| crystal | space group | case | functional | result | observed |
|---|---|---|---|---|---|
| zirconium tribromide (ZrBr3) | P63/mcm | point defect Ti_Zr, 16.7% Ti substitution | PBE+D3(BJ) | lattice constant a 6.696 Å; lattice constant c 6.158 Å; mean distance from the doped site to its 6 nearest neighbours 2.622 Å; change in volume per atom -0.523 % | - |
| tungsten mononitride (WN) | P63mc | point defect O_N, 1 in every 18 substituted | DFT-PBE | lattice constant a 2.906 Å; lattice constant c 6.482 Å; mean distance from the doped site to its 4 nearest neighbours 2.124 Å; change in volume per atom -0.085 % | - |
| RhCo | P-6m2 | - | DFT-PBE | lattice constant a 2.657 Å; lattice constant c 4.198 Å; density 10.47 g/cm³; mean distance to the nearest neighbour 2.600 Å; shortest distance between two atoms 2.600 Å | - |
| Ca3VCAs2 | P-6m2 | - | DFT-PBE | lattice constant a 3.757 Å; lattice constant c 12.88 Å | - |
| MgZn3O4 | P3m1 | - | DFT-PBE | lattice constant a 3.293 Å; lattice constant c 10.52 Å | - |
| zinc silicon nitride (ZnSiN2) | P3m1 | - | DFT-PBE | lattice constant a 3.073 Å; lattice constant c 5.271 Å; density 4.681 g/cm³; mean distance to the nearest neighbour 1.792 Å; shortest distance between two atoms 1.658 Å | - |
| ordered Ge0.625Si0.375 | P3m1 | - | DFT-r2SCAN | lattice constant a 3.933 Å; lattice constant c 12.91 Å | - |
| TaW | Cmmm | - | DFT-PBE | lattice constant a 3.242 Å; lattice constant b 4.622 Å; lattice constant c 4.549 Å; density 17.77 g/cm³; mean distance to the nearest neighbour 2.793 Å; shortest distance between two atoms 2.793 Å | - |
| D03 Fe3Ga | - | - | DFT-PBEsol | lattice constant a 5.666 Å; density 8.663 g/cm³; mean distance to the nearest neighbour 2.454 Å; shortest distance between two atoms 2.454 Å | a = 5.812 Å |
| ZrRuN2 | R-3m | - | DFT-PBEsol | lattice constant a 3.286 Å; lattice constant c 13.26 Å; density 8.849 g/cm³; mean distance to the nearest neighbour 2.173 Å; shortest distance between two atoms 2.148 Å | - |
| NaLi2PS4 | I-4 | - | DFT-PBE | lattice constant a 5.668 Å; lattice constant c 11.06 Å | - |
| MnCoPdNi | Pmm2 | - | DFT-PBE | lattice constant a 2.680 Å; lattice constant b 3.613 Å; lattice constant c 5.297 Å; density 9.032 g/cm³; mean distance to the nearest neighbour 2.500 Å; shortest distance between two atoms 2.453 Å | - |